Computed values

Cs2SiF6 (Fm-3m)
functional: PET-MAD-S 1.6 (machine-learned potential)
V/N: 19.5 Å³/atom
measured: volume 19.52 Å³/atom (diffraction)

D03-ordered Fe3Al, -3.6% uniaxial deformation along [111]
functional: HISS
remark: doubtful: the cells may be in different spin or electronic states, so their differences needn't come from the stated change
V/N: 12.8 Å³/atom

C6N4 (P-43m)
functional: rVV10
V/N: 6.6 Å³/atom

Hg2CdTe3 (I4/mmm)
functional: HSEsol
V/N: 26.9 Å³/atom

CaFeSb2O6 (R3)
functional: DFT (r2SCAN)
remark: doubtful: the cell isn't fully relaxed
V/N: 13.7 Å³/atom

Sr2AuSbO6 (C2/m)
functional: DFT (r2SCAN)
V/N: 14.3 Å³/atom

Y4P3Bi (Pm-3m), under 1 GPa pressure
functional: DFT-PBEsol
V/N: 23.8 Å³/atom

V2CoGa (Ama2)
functional: DFT-PBEsol
V/N: 12.3 Å³/atom

Cu2CoI4 (Fmm2)
functional: DFT (r2SCAN)
V/N: 30.8 Å³/atom

Mg2ZrTiO6 (R3), +2% biaxial strain in the (11-20) plane
functional: rigid-ion Morse (force field)
V/N: 11.3 Å³/atom

Ca6MoWO12 (R-3), +2% uniaxial strain along [11-20]
functional: DFT-PBEsol
V/N: 13.8 Å³/atom

Fe2Si8As3P5 (P1), P1-ordered, unlike-pair fraction 47%
functional: DFT (r2SCAN)
V/N: 16.6 Å³/atom

Gd3YCd12 (P-6m2)
functional: DFT (r2SCAN)
V/N: 23.5 Å³/atom

C2H8N2 (P21/c), at 3 GPa
functional: HSE06+D3
V/N: 6.1 Å³/atom
measured: C2H8N2 (P21/c) at ambient pressure: volume 6.70 Å³/atom (296 K, diffraction)

In2Ga4PSb5 (P3m1)
functional: DFT-PBEsol
V/N: 29.1 Å³/atom

KBiSTe (R3m), R3m-ordered, unlike-pair fraction 33%
functional: DFT (r2SCAN)
V/N: 32.0 Å³/atom